Calculated properties

HSE06+D3(BJ) gives BiSb3S2Te4 (R3m) an electron band mass of 0.14 m_e.
r2SCAN+D3(BJ)-ATM predicts that monoclinic ZnN6 (P21/c) (+1.5% strain along the [010] axis, no transverse cell relaxation) has an E_strain of 0.280 meV/atom and an applied uniaxial stress (σ > 0 for tension) of 0.430 GPa.
AM05 gives rhombohedral ordered CdSe0.4Te0.6 (R3m) a calculated energy band gap of 0.31 eV. As measured, CdSe0.4Te0.6 (alloy) has a band gap of 1.32 eV (minimum of gap versus composition).
r2SCAN+SOC gives hexagonal Zn7Sb (P-6m2) (remark: doubtful) a N(E) within ~0.2 eV of EF of 0.375 states/eV per atom.
M06 gives MgSe (P42/mnm) (+1.6% biaxial strain in the (100) plane, other dimensions held) a calculated energy band gap of 4.23 eV. Experimentally, unstrained MgSe (zinc blende, F-43m) has a band gap of 4.05 eV (300 K).
LDA+SOC predicts that trigonal BaRhPO6 (P312) has a maximum site-projected spin moment of 0.001 Bohr magnetons.
DFT-r2SCAN gives orthorhombic Hg4BeSe4Te (Imm2) an E_f of -0.29 eV per atom.
DFT-r2SCAN gives monoclinic ordered Ta0.5Nb0.5Co5 (C2/m) an atomic volume of 11.7 Å³/atom.
DFT (LDA) predicts that tetragonal Ti3MoRu2 (P4/mmm) has a N(E) within ~0.2 eV of EF of 0.704 states/eV per atom.
r2SCAN+D3(BJ) predicts that Al4TeS5 (P1) has a one-third of the trace of the high-frequency dielectric tensor of 5.069 and a static refractive index n(0) averaged over directions of 2.251.
PET-OMAD-S (machine-learned potential) gives LaMo2Si2C (P4/mmm) (+2.4% uniaxial strain along [110], other dimensions held) an E_strain of 7.513 meV/atom and an applied uniaxial stress (σ > 0 for tension) of 6.241 GPa.
vdW-DF3-opt2 gives trigonal KLiBeTe2 (P3m1) (remark: without LO-TO splitting) a highest optical phonon frequency at Γ of 460 cm^-1.
DFT-PBEsol gives tetragonal Zr6Ti4CuAg (I4/mmm) an E_f of -0.01 eV per atom.
DFT-HSE06 gives hcp Hf (P63/mmc) (-0.5% equibiaxial strain in (10-10)) a N(E) within ~0.2 eV of EF of 0.496 states/eV per atom, an average band velocity magnitude at EF of 5.514 10⁵ m/s, an E_strain of 0.739 meV/atom and an avg. in-plane stress (+ = tension) of -1.008 GPa.
vdW-DF predicts that W2P3 (P-6m2) has a N(E) within ~0.2 eV of EF of 0.263 states/eV per atom.
PET-OMat-S+D3(BJ) (machine-learned potential) gives monoclinic Hf2SnSSe5 (Cm) (ε_[010] = +3%, uniaxial) an atomic volume of 24.8 Å³/atom.
DFT-HSE06 gives tetragonal CdHgZn2Te4 (I-4) an electron band mass of 0.09 m_e.
DFT-r2SCAN predicts that orthorhombic La3CuGe3 (Imm2) has an a of 4.191 angstrom, a cell length b of 4.469 angstrom, a length of lattice vector c of 18.68 angstrom, a mass density of 6.626 g cm⁻³, an average distance from each atom to its closest neighbor of 2.751 angstrom and a shortest Ge nearest-neighbour distance of 2.360 angstrom.
rev-vdW-DF2 predicts that monoclinic ordered SnSe0.25Te1.75 (Cm) has a calculated energy band gap of 0.00 eV.
DFT (LDA) gives stannite-type Cu2CdSnTe4 (ε_[001] = -0.8%, uniaxial) a calculated energy band gap of 0.00 eV.
DFT-PBEsol predicts that tetragonal CuAl2PSe2 (I-4m2) has a calculated energy band gap of 0.92 eV.
DFT-HSE06 gives CsKWO2F4 (Cm) (-1.5% biaxial strain in the (001) plane) a calculated energy band gap of 4.53 eV.
DFT-PBEsol predicts that hexagonal TaRuCo (P63/mmc) (P = 6 GPa) has an atomic volume of 13.2 Å³/atom.
SOGGA11 predicts that spinel CdIn2O4 (Fd-3m) (-2.4% equibiaxial strain in (111)) has an atomic volume of 14.3 Å³/atom. Experimentally, unstrained CdIn2O4 (Fd-3m) has a volume of 13.75 Å³/atom (diffraction).